First-principles data

Compound & Space group & Case & lab value & Method & Remark & Result \\
\hline
Ca3Y & P4/nmm & (001) surface, 21.5 Å film & - & PBEsol & - & calculated VBM–CBM gap 0.00 eV \\
La5YSb6 & C2/m & (010) surface, 13.6 Å film & - & r²SCAN+SOC & doubtful: it includes the strain energy of another functional's geometry & surface energy γ 1.00 J/m2 \\
Ba2AuN2 (010) & #15 & slab thickness = 4.3 Å & - & PBEsol & - & electron affinity 1.76 eV \\
intermetallic Pt$_3$Ni$_2$Al & #65 & - & - & r²SCAN & - & net magnetic moment μ 0.35 μB/atom \\
strontium indium oxide (Sr$_2$In$_2$O$_5$) & #12 & (100) surface plane, 9.6 Å film & - & HSE06 & - & average nearest-neighbor distance 2.222 angstrom; z$_{max}$ − z$_{min}$ of the slab's atomic positions 7.575 angstrom; smallest interatomic separation 2.088 angstrom \\
Se$_2$Si & #14 & - & Se2Si (Ibam): formation enthalpy = -180 kJ/mol (298 K, thermochemical tables) & r²SCAN+rVV10+SOC & - & ΔE$_f$ -0.50 eV per atom \\
Y3CuZn2 & P4/mmm & (110) surface, 9.8 Å film & - & PBEsol & - & work function 3.42 eV \\
GeSbV$_6$ & #200 & Si$_{Ge}$ center, 1 in 4 & - & HSEsol & - & N(E) within ~0.4 eV of E$_F$ 0.693 states/eV per atom \\
Sn3GeO8 & Pmmm & neutral Sn vacancy (site 1 of 3), 24-atom cell, from the pure elements & - & SevenNet-0 (machine-learned potential) & - & formation energy E$_f$ 11.37 eV \\
fergusonite LaNbO$_4$ & - & Ru$_{Nb}$ center, 12.5% Ru & undoped LaNbO4 (monoclinic fergusonite, C2/c): band gap = 4.35 eV (powder, UV-vis diffuse reflectance) & r²SCAN & - & calculated largest spacing between adjacent energy levels near the Fermi level 1.270 eV; calculated gap between the highest occupied and lowest unoccupied levels 0.644 eV \\
gold copper germanide (Au$_{14}$CuGe) & #38 & neutral Cu$_{Au}$ center (site 2 of 7), 32-atom cell & - & OFR2 & - & N(E) within ~0.4 eV of E$_F$ 0.327 states/eV per atom \\
cadmium mercury sulfide (CdHg$_4$S$_5$) & #8 & (010) surface plane, 8.3 Å film & - & PBEsol & - & surface energy γ 0.26 J/m2 \\
Sc2Ir5B2Si & P4/mbm & - & - & MVS & - & N(E) within ~0.4 eV of E$_F$ 0.223 states/eV per atom \\
kesterite Cu$_2$GeS$_4$Zn & #82 & Mo$_{Zn}$ center, 1 in 4 & undoped Cu2GeS4Zn (I-4): band gap = 2.25 eV (single crystal, spectroscopic ellipsometry at room temperature) & HISS & doubtful & calculated largest spacing between adjacent energy levels near the Fermi level 1.104 eV \\
CuGa$_2$Ir$_2$MnTi$_2$ & #115 & neutral Ir$_{Cu}$ center, 32-atom cell, from the pure elements & - & MACE-MPA-0 (machine-learned potential) & - & formation energy E$_f$ -0.84 eV \\
AlB2-type TiB2 & P6/mmm & As substituting for Ti, 1 in 8 & - & LDA & doubtful: it includes the strain energy of another functional's geometry & substitution energy E$_{sub}$ 7.61 eV \\